Simulation summary

Calculations on Fe2Ni3Pd3 (Pmmm) with r2SCAN+rVV10 yield a bulk elastic modulus of 202 GPa.
Calculations on Au5W (Cmmm) with PET-OMat-S (machine-learned potential) yield a volume per atom of 18 Å³/atom.
With WC, we obtain for ZnTiGa2 (P4/mmm) (on the lattice of MgTiGa2) a DOS within ~0.2 eV of EF of 0.336 states/eV per atom, an average vF of 6.187 10⁵ m/s, a Voigt–Reuss–Hill shear modulus of 52.67 GPa, an aggregate Young's modulus Y (VRH) of 127.4 GPa, an elastic stiffness constant C11 of 136.9 GPa and an elastic stiffness constant C12 of 28.37 GPa.
Calculations on δ-GaSe (P63mc) with GLLB-SC yield a conduction-band effective mass of 0.14 m0. Experimentally, GaSe (phase not stated) has an electron mass of 0.5 m_e (in the basal plane).
With r2SCAN meta-GGA, we obtain for Fe2Ni7 (P-62m) (under biaxial strain of +2.4% in the (10-10) plane, other dimensions fixed) a net magnetic moment μ of 1.2 Bohr magnetons per atom.
With MACE-MPA-0 (machine-learned potential), we obtain for Nb2V2W (R-3m) a volume per atom of 16 Å³/atom.
Calculations on paramontroseite vanadium dioxide (-2% uniaxial deformation along [001]) with BEEF-vdW yield a net magnetic moment μ of 0.3 Bohr magnetons per atom.
With GGA-PBEsol, we obtain for Al6Cu2MoNb3 (P3m1) a volume per atom of 15 Å³/atom.
With r2SCAN meta-GGA, we obtain for stannite Cu2CdGeSe4 (I-42m) (+1.2% uniaxial strain along [110]) a volume per atom of 23 Å³/atom.
With DFT-LDA, we obtain for Nb2VPt (P42/mmc) (no spin) (remark: doubtful: it includes the strain energy of another functional's geometry) an energy relative to the solution obtained from ferromagnetic initial spins of -0.30 meV per V atom.
Calculations on F12NiTa2 (P-1) with rVV10 yield a volume per atom of 14 Å³/atom.
Calculations on Cu5Ni6Rh (Immm) with SevenNet-l3i5 (machine-learned potential) yield a Voigt–Reuss–Hill shear modulus of 60.24 GPa, an aggregate Young's modulus Y (VRH) of 161.9 GPa, an isotropic Poisson ratio (VRH) of 0.344, a longitudinal acoustic velocity (polycrystalline average) of 5.214 km s⁻¹, a transverse sound velocity vt of the polycrystalline aggregate of 2.541 km s⁻¹ and an elastic Debye temperature θD of 377.0 K.
Calculations on CdCu2I4 (I-42m) with MACE-MPA-0+D3(BJ) (machine-learned potential) yield a bulk elastic modulus of 22 GPa.
Calculations on As5BGa2In2 (R3m) with MS0 yield a DOS within ~0.2 eV of EF of 0.029 states/eV per atom.
With r2SCAN meta-GGA, we obtain for FeLa2P3Rh4 (P-4m2) a volume per atom of 17 Å³/atom.
With r2SCAN meta-GGA, we obtain for Au7PdPt (P-31m) a volume per atom of 17 Å³/atom.
With BLYP, we obtain for hexagonal close-packed zinc a DOS within ~0.2 eV of EF of 0.189 states/eV per atom and an average vF of 14.29 10⁵ m/s.
Calculations on V3Ni (Pm-3n) (on the lattice of V3Ir) with GGA-PBEsol yield a DOS within ~0.2 eV of EF of 1.600 states/eV per atom.
Calculations on Cr3Si-type Nb3Rh with PET-OMat-S (machine-learned potential) yield a bulk elastic modulus of 200 GPa.
Calculations on Al4GdO12Y3 (Pm) with HISS yield a net magnetic moment μ of 0.3 Bohr magnetons per atom.
Calculations on Bi2O6RuTi (R-3m) with MACE-MPA-0 (machine-learned potential) yield a lowest Γ-point phonon frequency excluding acoustic modes (imaginary reported as negative) of -176.7 cm-1.
With GGA-PBEsol, we obtain for Au2CuZrTe4 (I-42m) a heat of formation of -0.1 eV atom⁻¹.
With TASK, we obtain for post-perovskite magnesium metagermanate (Cmcm) (-1% isotropic strain within the (001) plane) a calculated direct gap Eg,dir of 4.911 eV. Measurements on unstrained MgGeO3 (Pbca) find an optical gap of 5.68 eV (polycrystal, 295 K, diffuse reflectance).
With BLYP, we obtain for barium iron tantalate (P4/mmm) (-0.8% isotropic strain within the (001) plane) (remark: not the ground state) a calculated VBM–CBM gap of 0.0 eV.
With GGA-PBEsol, we obtain for Co2Ge (Pnma) an a-axis length of 4.952 Å, a b-axis lattice constant of 3.770 Å, a c lattice constant of 7.129 Å, a ρ_calc of 9.506 g cm⁻³, an average distance from each atom to its closest neighbor of 2.341 Å and a minimum distance from Ge to its nearest neighbors of 2.323 Å. In the lab, it shows a = 5.02, b = 3.82, c = 7.26 Å (orthorhombic Co2Si-type, XRD, on the paper's own axes). In the lab, Co2Ge (hexagonal, P63/mmc) shows a density of 8.91 g/cm³.
With DFT-LDA, we obtain for MgSe4Sn2Sr (Cmmm) (under biaxial strain of +3% in the (100) plane, other dimensions fixed) an elastic strain energy of 18.01 meV per atom and a ⟨σ∥⟩ (tension positive) of 3.644 GPa.
Calculations on GaNaS2 (I-42d) with r2SCAN meta-GGA yield a volume per atom of 23 Å³/atom.
With rVV10, we obtain for Sb2AsS2 (C2/m) (+1.5% biaxial strain in the (100) plane) a volume per atom of 26 Å³/atom. As measured, unstrained Sb2AsS2 (C2/m) has a volume of 24.04 Å³/atom (diffraction).
With r2SCAN meta-GGA, we obtain for Mg2O6TiZr (R3) (under biaxial strain of +2.4% in the (11-20) plane, other dimensions fixed) an orientationally averaged effective hole mass (harmonic average) of 2.023 m0, an elastic strain energy of 13.82 meV per atom and a ⟨σ∥⟩ (tension positive) of 8.504 GPa.
With GGA-PBEsol, we obtain for Al3LaNi4 (R-3m) a heat of formation of -0.6 eV atom⁻¹.
Calculations on Fe3Ni2 (P4/mmm) (+1.6% uniaxial deformation along [100]) with r2SCAN meta-GGA yield a net magnetic moment μ of 2.0 Bohr magnetons per atom. Measurements on unstrained Fe0.6Ni0.4 (alloy, Fm-3m) find a saturation moment per atom of 1.673 μB (5 K, SQUID magnetometry).
Calculations on Fe5Ir (Amm2) with r2SCAN meta-GGA yield a DOS within ~0.2 eV of EF of 1.130 states/eV per atom and a spin polarization around the Fermi energy of -43.34 %.